Task: estimate the DFT (PBEsol) result for OsFrF$_{6}$ in R$\bar{3}$m, #166.
Answer: volume 19.7 Å³ per atom

Task: estimate the DFT (PBEsol) result for GaCuLaSr in F$\bar{4}$3m, #216 (constrained to the CaLaCuGa lattice).
Answer: density of states within about 0.2 eV of the Fermi level 0.619 states/eV per atom, mean Fermi velocity 4.972 10⁵ m/s, Drude plasma energy (mean over directions) 4.471 eV and resistivity times mean free path, ρλ (mean over directions) 13.90 10⁻¹⁶ Ω m²

Task: estimate the DFT (PBEsol) result for CuSrH$_{3}$ in Cmc2$_{1}$, #36 (10 GPa).
Answer: lowest optical phonon at the zone centre (negative if imaginary) 113.1 cm⁻¹, mean electronic relative permittivity 7.406 and long-wavelength refractive index (mean over directions) 2.721

Task: estimate the DFT (PBEsol) result for TlLa$_{2}$MgN in P4/mmm, #123.
Answer: bulk modulus 74 GPa

Q: What does PBEsol+DMFT give for PdKO$_{6}$Br in P312, #149?
A: The calculated band gap is 2.55 eV.

Task: estimate the DFT (PBEsol) result for Hf3Zr3As3P2N in Cm.
Answer: volume 17.5 Å³ per atom

Q: What does PET-MAD-S 1.6 (machine-learned potential) give for ZrLaSbO$_{6}$ in P312, #149?
A: The lowest optical phonon at the zone centre (negative if imaginary) is 106.0 cm⁻¹, the mean lattice thermal conductivity at 300 K is 6.257 W/(m K), the lattice thermal conductivity across the c axis at 300 K is 6.885 W/(m K), the lattice thermal conductivity along the c axis at 300 K is 5.001 W/(m K) and the mean lattice thermal conductivity at 300 K with a single isotope of each element is 6.283 W/(m K).

Q: What does r²SCAN+rVV10 give for AlGa$_{3}$N$_{4}$ in R3m, #160 (under uniaxial strain of -0.8% in the [11$\bar{2}$0] direction)?
A: The volume is 11.0 Å³ per atom.

Task: estimate the r²SCAN-L result for ZrHfN in Cmmm, #65.
Answer: volume 15.8 Å³ per atom

Q: What does OFR2 give for BaS3 in Aea2 (-2.4% uniaxial strain along [010])?
A: The calculated band gap is 1.21 eV.
When BaS3 (P-421m) is measured, the band gap is 2.51 eV (nanostructure, diffuse reflectance).

Task: estimate the M06-SX result for In$_{2}$AlGaAs$_{2}$PSb in Pm, #6.
Answer: volume 26.1 Å³ per atom

Q: What does DFT (PBEsol) give for Mo$_{2}$V in I4/mmm, #139?
A: The resistivity from phonons at 300 K (in the basal plane) is 4.660 μΩ cm, the resistivity from phonons at 300 K (along c) is 5.012 μΩ cm, the electron-phonon coupling constant λ is 0.265 and the electrons' mean free path at 300 K is 16.36 nm.